CuPt-ordered AlGaAs2 in No. 160 | PET-OMAD-S (machine-learned potential) | Hill-averaged shear modulus GH: 30.56 GPa | VRH Young's modulus: 78.32 GPa | elastic modulus C11: 106.8 GPa | elastic modulus C12: 39.19 GPa | elastic modulus C13: 30.53 GPa | elastic modulus C33: 123.0 GPa
Co4V2TiZrSi4 in No. 6, (001)-plane biaxial strain: -1% | PBE | unit cell dimension a: 6.074 Å | lattice constant b: 3.623 Å | lattice constant c: 7.000 Å | ρ_calc: 6.350 g/cm^3 | average nearest-neighbor distance: 2.362 Å | minimum first-shell coordination distance d_min of Si: 2.234 Å
NbTaO5 in No. 31, uniaxial [010] strain of +1% | LDA | calculated smallest direct gap: 2.705 eV
rock-salt TiB in No. 225 | PW91 (remark: without LO-TO splitting) | highest phonon wavenumber at q = 0 (without LO–TO splitting): 512 cm⁻¹
Co2BaAs2 in No. 139, (001)-plane biaxial strain: +4.5% | PBE | mean density of states in a window of roughly ±0.2 eV centred on EF: 0.657 states/eV per atom | spin polarization near the Fermi level: 26.13 % | maximum site-projected spin moment: 0.551 μB
Ga2PbTe4, ultrathin sheet | r2SCAN | calculated E_gap: 0.00 eV
Ga2In3N5 in No. 8 | PBEsol | volume: 13.7 Å3/atom
AgCoTe4 in No. 10, (001)-plane biaxial strain: -0.75% | rev-vdW-DF2 | volume: 24.6 Å3/atom
LaBN2 in No. 2, (010)-plane biaxial strain: +3% | HSE06@PBE | calculated smallest direct gap: 3.556 eV
AgAlMo2O8 in P2 | PBE (remark: doubtful) | hole eff. mass (directional harmonic avg.): 1.922 m₀
Cu2AgAl in No. 10 | PET-OMat-S (machine-learned potential) | Hill-averaged shear modulus GH: 32.27 GPa | VRH Young's modulus: 88.62 GPa | Poisson's ratio (Voigt–Reuss–Hill average): 0.373 | longitudinal sound velocity vl (polycrystalline): 4.552 km/s | transverse sound velocity vt of the polycrystalline aggregate: 2.049 km/s | elastic Debye temperature θD: 284.5 K
Ti3ZrSi8 in No. 21, (001)-plane biaxial strain: +1.5% | LDA | mean density of states in a window of roughly ±0.4 eV centred on EF: 0.379 states/eV per atom | E_strained − E_unstrained: 7.375 meV atom⁻¹ | mean in-plane stress σ∥ (positive = tensile): 5.334 GPa
chalcopyrite MgSiAs2 | PBEsol | K0: 63 GPa
InScN2 in No. 166 | vdW-DF-cx | Hill-averaged shear modulus GH: 109.7 GPa | VRH Young's modulus: 275.8 GPa | elastic modulus C11: 375.0 GPa | elastic modulus C12: 106.7 GPa | elastic modulus C13: 98.86 GPa
BiFe2AsO6 in No. 146, +3% biaxial (0001) strain at constant perpendicular cell length | PBEsol (remark: doubtful) | E_strained − E_unstrained: 17.91 meV atom⁻¹
ZrHfO4 in No. 7, (001)-plane biaxial strain: +1.5% | PBE | E_strained − E_unstrained: 5.952 meV atom⁻¹ | mean in-plane stress σ∥ (positive = tensile): 5.535 GPa
Ti4Si3Ge in No. 10, uniaxial [100] strain of -1.5% | PBE | volume: 15.0 Å3/atom
ZrRu2CaO6 in No. 155 | r2SCAN | net magnetic moment μ: 0.20 μB/atom
Rh2EuAs2 in No. 139 | PW91 | maximum site-projected spin moment: 6.703 μB
GeSiN2O in Cm, -1.5% biaxial strain in the (100) plane | LDA | calculated smallest direct gap: 4.234 eV
TaNb2TiC4 in No. 10, uniaxial [100] strain of +3% | r2SCAN | mean density of states in a window of roughly ±0.2 eV centred on EF: 0.337 states/eV per atom | E_strained − E_unstrained: 14.61 meV atom⁻¹ | applied uniaxial stress (σ > 0 for tension): 14.21 GPa
Al3GaN4 in No. 156, uniaxial [0001] strain of -1.6% | PBEsol (remark: without LO-TO splitting) | highest phonon wavenumber at q = 0 (without LO–TO splitting): 816 cm⁻¹
WSSe in No. 187 | r2SCAN+rVV10 | calculated E_gap: 0.66 eV; vs measured: WSSe (P3m1): optical gap 1.89 eV (film, 1 layer, 4 K, reflectance contrast and photoluminescence)
body-centered cubic Nb | PBE | mean density of states in a window of roughly ±0.2 eV centred on EF: 1.542 states/eV per atom | mean Fermi velocity ⟨vF⟩: 5.521 10⁵ m/s
SbFeNi2O6 in R3, +2% biaxial strain in the (0001) plane | WC | maximum site-projected spin moment: 1.501 μB
Cd4Se2STe in No. 25 | PBE | electron band mass: 0.06 m₀
HfZrN2 in P4/mmm, -1% uniaxial strain along [110] | PBE | mean density of states in a window of roughly ±0.2 eV centred on EF: 0.318 states/eV per atom | mean Fermi velocity ⟨vF⟩: 9.820 10⁵ m/s | E_strained − E_unstrained: 2.085 meV atom⁻¹ | applied uniaxial stress (σ > 0 for tension): -5.402 GPa
CrB-type WB, uniaxial [001] strain of -0.75% | r2SCAN | volume: 10.3 Å3/atom; vs measured: unstrained WB (I41/amd): volume 10.27 Å³/atom (diffraction)
Fe3TiO6 in No. 146 | r2SCAN | net magnetic moment μ: 0.40 μB/atom
orthorhombic CaBr2 | PBEsol (remark: without LO-TO splitting) | highest phonon wavenumber at q = 0 (without LO–TO splitting): 212 cm⁻¹
CuCd4As3 in P-6m2 | PBEsol | unit cell dimension a: 4.718 Å | lattice constant c: 8.906 Å | ρ_calc: 7.137 g/cm^3 | average nearest-neighbor distance: 2.732 Å | minimum first-shell coordination distance d_min of Cd: 2.724 Å | maximum distance from Cd to its first-shell neighbors: 3.208 Å
VTaN2 in No. 174 | PBEsol | mean density of states in a window of roughly ±0.4 eV centred on EF: 0.242 states/eV per atom